## Al5P2As3 (space group Imm2, orthorhombic)
PBEsol results
lowest zone-centre optic mode frequency (negative when imaginary): 76.57 1/cm
one-third of the trace of the high-frequency dielectric tensor: 9.018
mean κ_lat (T = 300 K): 37.55 W m⁻¹ K⁻¹
average lattice thermal conductivity of the isotopically pure crystal at room temperature: 37.55 W m⁻¹ K⁻¹
mean long-wavelength refractive index: 3.003

## Hf3In (space group Fmmm)
r2SCAN results
highest phonon frequency at q = 0 for the cell used in the calculation: 163.9 1/cm

## GaIn3As3Sb (space group P3m1, trigonal)
PBEsol results
lowest zone-centre optic mode frequency (negative when imaginary): 28.08 1/cm

## Co2Ni3Ag (space group P4/mmm, tetragonal), -0.75% isotropic strain within the (001) plane
SevenNet-0 (machine-learned potential) results
strain energy per atom: 0.757 meV/atom
avg. in-plane stress (+ = tension): -1.355 GPa

## RbBiSTe (space group R3m)
PBEsol results
mean long-wavelength refractive index: 3.137

## VTaGe4 (space group P-1, triclinic)
r2SCAN+SOC results
theoretical band gap: 0.0 eV

## Bi2Se2IBr (space group Pm, monoclinic)
TASK results
reciprocal of the direction-averaged inverse hole effective mass: 1.632 m0

## MgRu2Ge2 (space group I4/mmm, tetragonal)
HSE06 results
formation energy: -0.3 eV atom⁻¹

## Rh2Cu3 (space group R-3m), +1.5% biaxial strain in the (0001) plane
SG4 results
volume: 13 Å³/atom

## Al3BP3As (space group Pmm2, orthorhombic), -1.5% isotropic strain within the (001) plane
PBEsol results
remark: doubtful
ε(0): 12

## Ga3AlN4 (space group I-42m, tetragonal), -3% [001] uniaxial strain
B1WC results
theoretical band gap: 3.5 eV
experiment: Ga3AlN4 (alloy, P63mc): band gap = 3.95 eV (film, 106 nm, 300 K, spectroscopic ellipsometry)

## V2In (space group I4/mmm, tetragonal), -3% isotropic strain within the (001) plane
N12 results
volume: 15 Å³/atom